Computed values

According to r²SCAN+rVV10, hexagonal gadolinium oxysulfide has an atomic volume of 17.0 A^3/atom. When Gd2O2S (P-3m1) is measured, the volume is 17.15 Å³/atom (293 K, diffraction).
According to r²SCAN, YAlGeO5 (space group Pbam, orthorhombic) has an atomic volume of 10.6 A^3/atom.
According to r²SCAN, CaMg3Cu (space group Pnma, orthorhombic) has an atomic volume of 23.2 A^3/atom.
According to r²SCAN+rVV10, KErBr4 (space group P2/c, monoclinic) has an atomic volume of 34.2 A^3/atom.
According to r²SCAN, BaCu2S2 (space group P-3m1, trigonal) has an atomic volume of 20.1 A^3/atom. In the lab, BaCu2S2 (Pnma) shows a volume of 19.67 Å³/atom (diffraction).
At the PBE0 level, Ba8Sr23MnO32 (space group Pmmm) shows an atomic volume of 18.1 A^3/atom.
At the r²SCAN level, scheelite-type CaZnF4 shows an atomic volume of 12.6 A^3/atom. When CaZnF4 (I41/a) is measured, the volume is 13.00 Å³/atom (diffraction).
According to r²SCAN, W5Ge3 (space group I4/mcm, tetragonal) has an atomic volume of 15.1 A^3/atom.